{"compound": "NiFe", "space_group": "Pmmn", "system": "(100)-oriented surface, d_slab = 7.5 Å", "method": "LDA", "work function [eV]": 4.14}
{"compound": "TiTaAgAl3", "space_group": "Amm2", "system": "neutral vacancy on the Ta sublattice (V(Ta)), 36-atom supercell, referenced to the pure elements", "method": "SevenNet-l3i5 (machine-learned potential)", "defect formation energy [eV]": 0.33}
{"compound": "BaSrNF", "space_group": "R3m", "method": "PBE", "shear modulus (Hill average) [GPa]": 23.75, "Young's modulus (Hill average) [GPa]": 61.00, "elastic constant C11 [GPa]": 99.19, "elastic constant C12 [GPa]": 30.21, "elastic constant C13 [GPa]": 24.94}
{"compound": "CoNiGe2Si2", "space_group": "R3m", "system": "(11-20)-oriented surface, d_slab = 7.8 Å", "method": "PBEsol", "surface energy [J/m2]": 1.40}
{"compound": "InGaAlAs3", "space_group": "Imm2", "system": "(100)-oriented surface, d_slab = 8.3 Å", "method": "HSE06", "computed smallest direct gap [eV]": 1.757}
{"compound": "Sb2STe2", "space_group": "R3m", "system": "neutral vacancy on the Sb sublattice (V(Sb)) (3-fold site), 35-atom supercell, referenced to the pure elements", "method": "PET-OMat-S+D3(BJ) (machine-learned potential)", "defect formation energy [eV]": 1.09}
{"compound": "filled skutterudite EuRu4P12", "system": "neutral Eu interstitial (Eu(i)), 34-atom supercell", "method": "LDA", "net spin moment of the cell [μB]": 18.6, "largest spin moment on one atom [μB]": 6.554}
{"compound": "CaBeZnGe2", "space_group": "P4/nmm", "system": "(100)-oriented surface, d_slab = 6.1 Å", "method": "PBE", "density of states within about 0.2 eV of the Fermi level [states/eV per atom]": 0.424}
{"compound": "MnOF", "space_group": "Pnma", "system": "2D slab, layer count 1", "method": "LDA", "net moment [μB/atom]": 1.33}
{"compound": "Na2Te", "space_group": "Fm-3m", "system": "(110)-oriented surface, d_slab = 7.8 Å", "method": "PBE", "mean distance to the nearest neighbour [Å]": 3.100, "distance between the film's outermost nuclei [Å]": 5.183, "shortest distance between two atoms [Å]": 3.076}
{"compound": "MoSSe", "space_group": "P-6m2", "system": "under +2% of biaxial strain in the (0001) plane", "measured": "MoSSe (Janus 1H monolayer, P3m1): optical gap 1.75 eV (monolayer, 77 K, photoluminescence)", "method": "HSE06", "remark": "doubtful: the step to a band edge, which was taken from another method's bands, may not hold here", "computed widest gap near the Fermi level [eV]": 0.924, "computed gap between filled and empty levels [eV]": 0.924}
{"compound": "GeSiCSn", "space_group": "P3m1", "system": "neutral vacancy on the Sn sublattice (V(Sn)) (site 1 of 3), 36-atom supercell, referenced to the pure elements", "method": "PBEsol", "defect formation energy [eV]": 3.90}
{"compound": "AuInSe2", "space_group": "R3m", "system": "2D slab, 2-layer slab", "method": "LDA", "density of states within about 0.2 eV of the Fermi level [states/eV per atom]": 0.160}
{"compound": "rutile WO2", "system": "(001)-oriented surface, d_slab = 5.3 Å", "method": "PBEsol", "surface energy [J/m2]": 1.52}
{"compound": "La2YNbO7", "space_group": "Ama2", "method": "PBEsol", "computed band gap [eV]": 2.97}
{"compound": "1T-HfS2", "system": "2D slab, layer count 1", "method": "PBE", "mean electron mass [m_e]": 0.43}